## tetragonal Ga₂CuLiSe₄ (space group #121), with the lattice vectors of LiCuAl₂Se₄
sX-LDA results
theoretical min. direct gap: 1.770 eV

## cubic AgCuPtSb (space group #216)
r2SCAN results
formation energy: 0.00 eV atom⁻¹

## tetragonal AlPt₂Hf₂Sb (space group #122)
PBEsol results
bulk modulus B_0: 152 GPa

## NbS2IBr (space group P-1)
rVV10 results
theoretical min. direct gap: 1.282 eV

## trigonal HfNaKF₆ (space group #149)
SevenNet-0 (machine-learned potential) results
bulk modulus B_0: 21 GPa

## 3C-silicon carbide (space group #216), (111) in-plane biaxial strain of +0.5%
HSE06 results
theoretical electronic band gap: 2.28 eV
lab value: unstrained SiC (β (cubic, 3C), F-43m): band gap = 2.3 eV

## tetragonal Sn₂CaAs (space group #123)
SOGGA results
DOS within ~0.2 eV of E_F: 0.489 states/eV per atom

## orthorhombic CuYBaSe₃ (space group #63), (001) in-plane biaxial strain of -2%
r2SCAN results
total (electronic + ionic) dielectric constant: 14.3

## orthorhombic TlRb₂I₃ (space group #71), (001) in-plane biaxial strain of +0.75%
LDA results
E(ε) − E(0): 0.419 meV atom⁻¹
average in-plane normal stress (+ tensile, − compressive): 0.202 GPa

## trigonal Ni₂Pt₇ (space group #162)
optB86b-vdW results
remark: doubtful: it includes the strain energy of another functional's geometry
formation energy: -0.03 eV atom⁻¹

## tetragonal Ca₄AsS₂Cl (space group #139)
r2SCAN results
hole conductivity effective mass (directional harmonic mean): 0.565 m_e

## RhZnSn (space group F-43m)
PBEsol results
DOS within ~0.2 eV of E_F: 0.501 states/eV per atom
average Fermi velocity: 8.372 10⁵ m/s
Hill shear modulus: 24.76 GPa
Hill Young's modulus E_H: 69.61 GPa
C11: 150.6 GPa
C12: 109.6 GPa

## monoclinic NbCuO₃ (space group #12)
DD-r2SCANH results
theoretical min. direct gap: 2.520 eV
lab value: smallest direct gap = 2.09 eV (powder, diffuse reflectance)

## monoclinic MoTaNb₂ (space group #12)
PBEsol+DMFT results
max. long-lived d moment (PM state): 0.100 Bohr magnetons
largest unscreened (instantaneous) d-shell local moment: 1.762 Bohr magnetons
quasiparticle mass enhancement: 1.079

## orthorhombic GaCuPdRu (space group #47)
PET-OMAD-S (machine-learned potential) results
Hill shear modulus: 67.94 GPa
Hill Young's modulus E_H: 182.0 GPa
Hill-averaged Poisson ratio: 0.339
isotropic aggregate V_P: 5.096 km/s
transverse acoustic velocity v_T in polycrystalline form: 2.513 km/s
Debye temperature Θ_D from the average sound velocity: 355.9 K

## tetragonal ordered In₀.₂₅Ga₀.₇₅Sb (space group #115)
OFR2 results
V/N: 29.6 A^3/atom

## hexagonal Cu₂Ni₃Y (space group #191), (0001) plane strained biaxially by +1.5%, remaining dimensions unchanged
HSE12s+SOC results
DOS within ~0.2 eV of E_F: 0.419 states/eV per atom
E(ε) − E(0): 5.564 meV atom⁻¹
average in-plane normal stress (+ tensile, − compressive): 4.104 GPa

## trigonal W₅Mo₄ (space group #164)
r2SCAN results
remark: without LO-TO splitting
highest optical phonon frequency at Γ: 257 cm⁻¹

## tetragonal Al₄Zn₃Ca (space group #123)
HSEsol results
V/N: 18.4 A^3/atom

## monoclinic Zn₅MgS₂Se₄ (space group #8), uniaxial strain ∥ [001]: -0.5%
PBEsol results
E(ε) − E(0): 0.170 meV atom⁻¹
uniaxial stress (tension positive): -0.498 GPa

## rutile tin dioxide, (110) in-plane biaxial strain of -3%
r2SCAN results
remark: without LO-TO splitting
highest optical phonon frequency at Γ: 843 cm⁻¹
lab value: unstrained SnO2 (rutile, P42/mnm): highest zone-centre phonon = 777 cm⁻¹ (single crystal, B2g mode)

## tetragonal ordered Cd₀.₇₅Zn₀.₂₅S (space group #121)
MACE-MPA-0 (machine-learned potential) results
lowest ω_opt(Γ) (< 0 if imaginary): 56.01 cm⁻¹

## orthorhombic Al₅PtTi₂ (space group #65)
HSE06 results
remark: doubtful: it includes the strain energy of another functional's geometry
formation energy: -0.71 eV atom⁻¹

## triclinic GaInAg₂SSe₃ (space group #1)
r2SCAN results
theoretical electronic band gap: 0.78 eV